Computed values

r2SCAN predicts that As incorporated on the N sublattice in AcZn2PN4 (space group I-42m, no. 121) (1 in 16) has a lattice parameter a of 5.454 Å, a lattice parameter c of 7.287 Å, an average distance from the impurity site to its closest neighbour of 2.272 Å and a lattice volume change on a per-atom basis of 8.236 %.
r2SCAN predicts that C incorporated on the N sublattice (site 3 of 6) in YSc2In3N6 (space group Pmm2, no. 25) (1 in 12) has a lattice parameter a of 3.297 Å, a b lattice parameter of 4.723 Å, a lattice parameter c of 9.783 Å, an average bond length at the dopant site (6 nearest neighbors) of 2.330 Å and a lattice volume change on a per-atom basis of 0.937 %.
HSE06 predicts that In2Ga2P3As (space group P3m1, no. 156) has a lattice parameter a of 4.040 Å, a lattice parameter c of 13.38 Å, a mass per unit volume of 4.712 g/cm³, a mean distance to the closest neighbouring atom of 2.460 Å and a shortest nearest-neighbor distance of 2.386 Å.
rVV10 predicts that InSb3S6 (space group Cmc2_1, no. 36) has a lattice parameter a of 11.34 Å, a b lattice parameter of 13.89 Å and a lattice parameter c of 6.768 Å.
Experiment gives Ta2N (P-31m) a = 5.255, c = 4.919 Å (trigonal). r2SCAN gives hexagonal Ta2N (space group P-31m, no. 162) a lattice parameter a of 5.293 Å and a lattice parameter c of 4.927 Å.
r2SCAN gives Bi incorporated on the Ru sublattice in Ba3ZrRu2O9 (space group P6_3/mmc, no. 194) (1 in 4) a lattice parameter a of 5.848 Å, a lattice parameter c of 14.84 Å, an average bond length at the dopant site (6 nearest neighbors) of 2.230 Å and a lattice volume change on a per-atom basis of 5.578 %.
r2SCAN gives Au incorporated on the Ag sublattice in Ca2Ni3AgSb4 (space group P-4m2, no. 115) (1 in 4) a lattice parameter a of 4.464 Å, a lattice parameter c of 10.46 Å, an average bond length at the dopant site (4 nearest neighbors) of 2.696 Å and a lattice volume change on a per-atom basis of -0.054 %.
r2SCAN gives Mg8ScPt6 (space group R-3, no. 148) a lattice parameter a of 7.700 Å and a lattice parameter c of 16.31 Å.
Experimentally, ZrNi2Ga (Fm-3m) has a = 6.098 Å (cubic L2_1 Heusler, powder X-ray diffraction). r2SCAN predicts that L21 ZrNi2Ga has a lattice parameter a of 6.063 Å, a mass per unit volume of 8.296 g/cm³, a mean distance to the closest neighbouring atom of 2.625 Å and a shortest nearest-neighbor distance of 2.625 Å.
PBEsol predicts that Mn incorporated on the Nb sublattice in Ti2NbCo3 (space group C2/c, no. 15) (1 in 4) has a lattice parameter a of 7.617 Å, a b lattice parameter of 11.64 Å, a lattice parameter c of 4.002 Å, an average bond length at the dopant site (12 nearest neighbors) of 2.621 Å and a lattice volume change on a per-atom basis of -2.141 %.
r2SCAN gives In incorporated on the Ca sublattice in CaAgRhH6 (space group F-43m, no. 216) (1 in 8) a lattice parameter a of 7.036 Å, an average bond length at the dopant site (12 nearest neighbors) of 2.510 Å and a lattice volume change on a per-atom basis of 1.043 %.
r2SCAN gives Mg4NiB15 (space group Cm, no. 8) (middle pair) a lattice parameter a of 10.28 Å, a b lattice parameter of 8.897 Å, a lattice parameter c of 9.464 Å and a shortest Ni–Ni distance of 2.571 Å.
PBEsol gives Ca incorporated on the La sublattice in La2Ir4GaSi3 (space group C222, no. 21) (1 in 6) a lattice parameter a of 5.880 Å, a b lattice parameter of 5.879 Å, a lattice parameter c of 10.06 Å, an average bond length at the dopant site (16 nearest neighbors) of 3.204 Å and a lattice volume change on a per-atom basis of -0.676 %.
r²SCAN+rVV10 gives Bi incorporated on the Se sublattice in ordered PdSe0.5S1.5 (space group P2_1, no. 4) (1 in 4) a lattice parameter a of 5.737 Å, a b lattice parameter of 5.640 Å, a lattice parameter c of 7.213 Å, an average bond length at the dopant site (3 nearest neighbors) of 2.605 Å and a lattice volume change on a per-atom basis of -1.791 %.
r2SCAN gives CrRh (space group P4/mmm) a lattice parameter a of 2.627 Å and a lattice parameter c of 3.653 Å.
r2SCAN gives Zr incorporated on the Ti sublattice in Nb3TiC2Ge2 (space group P3m1, no. 156) (1 in 4) a lattice parameter a of 3.215 Å, a lattice parameter c of 12.78 Å, an average bond length at the dopant site (3 nearest neighbors) of 2.271 Å and a lattice volume change on a per-atom basis of 1.390 %.
r2SCAN predicts that Ga incorporated on the Sn sublattice in wurtzstannite Cu2ZnSnS4 (1 in 4) has a lattice parameter a of 7.537 Å, a b lattice parameter of 6.592 Å, a lattice parameter c of 6.279 Å, an average bond length at the dopant site (4 nearest neighbors) of 2.299 Å and a lattice volume change on a per-atom basis of -1.652 %.
HSE06 predicts that N substituting for O (site 3 of 5) in MgCrO4 (space group C2/m) (1 in 32) has a lattice parameter a of 9.943 Å, a b lattice parameter of 9.157 Å, a lattice parameter c of 6.760 Å, an average distance from the impurity site to its closest neighbour of 1.701 Å and a lattice volume change on a per-atom basis of 0.538 %.
r2SCAN predicts that MgGa (space group P-1, no. 2) has a lattice parameter a of 5.481 Å, a b lattice parameter of 7.911 Å and a lattice parameter c of 7.946 Å.
r2SCAN gives Cd incorporated on the Hg sublattice in ordered Hg0.25Zn0.75Se (space group Pmn2_1, no. 31) (1 in 4) a lattice parameter a of 8.167 Å, a b lattice parameter of 7.070 Å, a lattice parameter c of 6.714 Å, an average bond length at the dopant site (4 nearest neighbors) of 2.646 Å and a lattice volume change on a per-atom basis of -0.100 %.
r2SCAN gives Sr2CdAg4Ga3 (space group P-4m2, no. 115) a lattice parameter a of 4.509 Å, a lattice parameter c of 11.11 Å, a mass per unit volume of 6.823 g/cm³, a mean distance to the closest neighbouring atom of 2.803 Å and an average distance from Cd to its 4 nearest neighbors of 2.766 Å.
r2SCAN gives Na substituting for K in CsKZnSn (space group Amm2) (1 in 8) a lattice parameter a of 6.729 Å, a b lattice parameter of 11.50 Å, a lattice parameter c of 8.326 Å, an average bond length at the dopant site (15 nearest neighbors) of 4.079 Å and a lattice volume change on a per-atom basis of -0.445 %.
r2SCAN gives Cd3HgSeTe3 (space group P1, no. 1) a lattice parameter a of 4.578 Å, a b lattice parameter of 7.900 Å and a lattice parameter c of 7.911 Å.
r2SCAN predicts that As substituting for Se (site 1 of 2) in Ag2Ga2Se3Po (space group C2) (1 in 12) has a lattice parameter a of 12.96 Å, a b lattice parameter of 5.978 Å, a lattice parameter c of 6.223 Å, an average bond length at the dopant site (4 nearest neighbors) of 2.477 Å and a lattice volume change on a per-atom basis of -0.242 %.